Ge2 N4 Si1 (Fd-3m, No. 227), +2% biaxial strain parallel to (111) by r2SCAN meta-GGA => volume 10 Å³/atom
β-Sn (I41/amd), -1% uniaxial strain along [001] by PET-MAD-S 1.6 (machine-learned potential) => volume 27 Å³/atom; vs measured: unstrained Sn (I41/amd): volume 27.05 Å³/atom (diffraction)
Al2 As1 In2 P3 (P3m1, No. 156) by DFT (PBEsol) => volume 23 Å³/atom
Ag1 Cu3 Ru2 (Amm2, No. 38) by r2SCAN meta-GGA => volume 13 Å³/atom
In1 Sc1 Zr4 (Cmmm, No. 65) by DFT (PBEsol) => volume 22 Å³/atom
Al3 As4 In3 Sb2 (P3m1, No. 156), -3% biaxial strain parallel to (11-20) by HSE06 hybrid DFT => volume 27 Å³/atom
N1 Ni2 Si2 Sr1 (I4/mmm, No. 139), uniaxial strain ε = +3% along [100] by MACE-MPA-0 (machine-learned potential) => volume 15 Å³/atom
Ba2 O5 Sc2 (P4/mmm, No. 123), pressurized to 6 GPa by rigid-ion Morse (force field) => volume 15 Å³/atom
Cl1 Ge1 H3 (Cmc2_1, No. 36), pressurized to 4 GPa by r2SCAN+D3(BJ) => volume 13 Å³/atom
InSb-I, uniaxial strain ε = +1% along [110] by DFT (PBEsol) => volume 35 Å³/atom; vs measured: unstrained InSb (F-43m): volume 34.12 Å³/atom (diffraction)
Cs2Pd2PtSe4 (Fmmm), -1.5% biaxial strain in the (010) plane by MACE-MPA-0 (machine-learned potential) => volume 30 Å³/atom
Br5 Cl1 In1 Sr2 Tl1 (P1, No. 1) by DFT (PBEsol) => volume 37 Å³/atom
Ag2 As1 S3 (Imm2, No. 44) by HSE06 hybrid DFT (remark: doubtful: it relaxed to a cell whose proportions differ from the given one's by over 8%) => volume 23 Å³/atom
Rb2KTlI4 (P2/m), -1.2% uniaxial strain along [100] by DFT (PBEsol) => volume 45 Å³/atom
B6 In1 Ti2 (R-3m, No. 166) by HSE06 hybrid DFT => volume 9 Å³/atom
S4 Se1 Sn1 (P2/m, No. 10) by optB88-vdW => volume 23 Å³/atom
Mo1 Pt1 Rh2 (Cmmm, No. 65) by SevenNet-0 (machine-learned potential) => volume 15 Å³/atom
AlB2N3 (P-4m2), at 3 GPa by MS1 => volume 7 Å³/atom
ordered Hg0.8Zn0.2S (I-4m2, No. 119) by r2SCAN meta-GGA => volume 25 Å³/atom
Ge1 S1 Se1 (Pmn2_1, No. 31) by r2SCAN+D3(BJ) => volume 21 Å³/atom
F6 N1 O2 Ru1 (Cmmm, No. 65), pressurized to 4.5 GPa by r2SCAN+D3(BJ) => volume 11 Å³/atom
Pb1 S2 Sn1 (R-3m, No. 166) by HSE06 hybrid DFT => volume 26 Å³/atom
As1 Cs4 P3 Zn4 (Imm2, No. 44) by DFT (PBEsol) => volume 28 Å³/atom
ordered Cd0.25Zn0.75O (P-43m, No. 215) by DFT (PBEsol) => volume 13 Å³/atom
Al1 Mo1 W1 (Fmm2, No. 42) by r2SCAN meta-GGA => volume 15 Å³/atom
As2 K1 Ta1 (I-42d, No. 122), +1.6% biaxial strain parallel to (001) by HSE06 hybrid DFT => volume 34 Å³/atom
Ag1 Mg1 Na1 S4 Sn1 (I-4, No. 82) by r2SCAN+D3(BJ) => volume 24 Å³/atom
Cd4 Se2 Te3 Zn1 (Imm2, No. 44) by DFT-LDA => volume 30 Å³/atom
Mg2 Y1 (Fd-3m, No. 227) by rev-vdW-DF2+U => volume 25 Å³/atom; vs measured: Mg2 Y1 (P63/mmc): volume 25.65 Å³/atom (diffraction)
PbSn4O9 (C2) by MACE-MPA-0 (machine-learned potential) => volume 16 Å³/atom
Ag1 Ba2 Cd2 Cu1 S5 (Cm, No. 8), +2.25% biaxial strain parallel to (001) by r2SCAN+D3(BJ)-ATM => volume 24 Å³/atom
Hg4 Mg2 S1 Te5 (P3m1, No. 156) by DFT-LDA => volume 32 Å³/atom